First-principles data

Ti$_{6}$C$_{3}$O$_{2}$ (space group C2/m, monoclinic), (110) slab, film thickness 8.7 Å
functional: AM05
density of states N(E) averaged over approximately E$_{F}$ ± 0.2 eV: 0.562 states/eV per atom

α-Ta$_{2}$C, Si$_{\mathrm{C}}$ center, 1 of 9 replaced
functional: DFT-r2SCAN
density of states N(E) averaged over approximately E$_{F}$ ± 0.4 eV: 0.286 states/eV per atom

PdZrF$_{6}$ (space group R$\bar{3}$, rhombohedral), neutral Pd$_{\mathrm{i}}$ center, 32 atoms/cell
functional: vdW-DF3-opt1
density of states N(E) averaged over approximately E$_{F}$ ± 0.4 eV: 0.566 states/eV per atom

Ti2ZnGe3, (110) film, about 8 Å thick (on the ordered crystal's own axes)
functional: HISS
vacuum work function: 4.26 eV

NbPt3 (space group P21/m)
functional: DFT-r2SCAN
unit cell dimension a: 4.896 Å
b lattice parameter: 5.568 Å
c-axis lattice parameter: 9.343 Å
experiment: b = 5.537 Å (on the paper's own axes)

ZrSnSe$_{4}$, Ga$_{\mathrm{Sn}}$ center in a sheet, dopant: Ga, 25%
functional: DFT-r2SCAN
vertical height h between the lowest and highest atoms: 3.498 Å
relative change in area per atom: -1.318 %

MgVN2 (space group R-3m), (11-20) surface, 5.8 Å film
functional: r²SCAN+SOC
surface energy σ: 2.11 J m⁻²

Zr6SeS3 (space group Amm2)
functional: DFT-HSE06
mixing energy relative to Zr$_{3}$Se$_{2}$ and Zr$_{3}$S$_{2}$ in the I4/mmm structure: 11.47 meV/atom